First-principles data

We ran mBEEF on orthorhombic AgAl4CuPt2 (space group Pmmm) and found that its density of states within about 0.2 eV of the Fermi energy is 0.247 states/eV per atom.
When cubic CrFe4V (space group F-43m) is calculated with BEEF-vdW (remark: doubtful), the E_form is 0.12 eV atom⁻¹.
When hexagonal ScPo (scandium polonide) (space group P63/mmc) is calculated with DFT-PBEsol, the atomic volume is 27.0 Å³/atom. Measurements on it find a volume of 26.50 Å³/atom (diffraction).
When cubic AgHgLa2 (space group Fm-3m) is calculated with DFT-HSE06, the atomic volume is 29.1 Å³/atom.
We ran MACE-MPA-0 (machine-learned potential) on tetragonal Al5IrNi3Pt (space group P4mm) and found that its E_form is -0.77 eV atom⁻¹.
We ran DFT-PBEsol on SrAg2SeTe (space group P3m1) (+3% biaxial strain in the (10-10) plane) and found that its atomic volume is 26.6 Å³/atom.
We ran LDA+SOC on cubic GaMnRh2 (space group Fm-3m) and found that its density of states within about 0.2 eV of the Fermi energy is 0.620 states/eV per atom, its largest on-site spin moment is 3.284 Bohr magnetons and its largest orbital moment magnitude on any atom is 0.038 Bohr magnetons.
When orthorhombic FeNi14Pt (space group Amm2) (-2.25% biaxial strain in the (100) plane) is calculated with EAM (force field), the energy relative to the unstrained structure is 14.85 meV/atom and the ⟨σ_∥⟩ (tension positive) is -10.04 GPa.